Simulation summary

[DFT (r2SCAN)] tetragonal Mo₂N (dimolybdenum nitride) (#141): heat of formation = -0.32 eV/atom; vs expt.: formation enthalpy -81.89 kJ/mol (powder, 298 K, combustion calorimetry)
[r2SCAN+rVV10] triclinic MoS₃ (molybdenum trisulfide) (#2): heat of formation = -0.48 eV/atom; vs expt.: MoS3 (phase not stated): formation enthalpy -61.2 kcal/mol (298 K)
[DFT (r2SCAN)] CsTa2O5(OH) (Cc): heat of formation = -2.72 eV/atom
[r2SCAN+rVV10] trigonal KAgSc₂O₄ (#164): heat of formation = -2.81 eV/atom
[DFT (r2SCAN)] monoclinic MgH₃SCl₃ (#6): heat of formation = -1.00 eV/atom
[r2SCAN+rVV10] TlBH4 (F-43m): heat of formation = -0.07 eV/atom
[DFT (r2SCAN)] tetragonal K₂Na(BF₄)F₂ (#119): heat of formation = -3.05 eV/atom
[r2SCAN+rVV10] orthorhombic YCuS₂ (#62): heat of formation = -1.61 eV/atom